InGa4P2As3 (space group Imm2)
functional: PET-MAD-S 1.6 (machine-learned potential)
elastic-constant Debye temperature TD: 332.1 K

calcium orthogermanate (Ca2GeO4) (space group Ama2)
functional: r²SCAN
cell volume per atom: 13.4 Å^3/atom
experimental value: Ca2GeO4 (Pnma): volume = 14.46 Å³/atom (295 K, diffraction)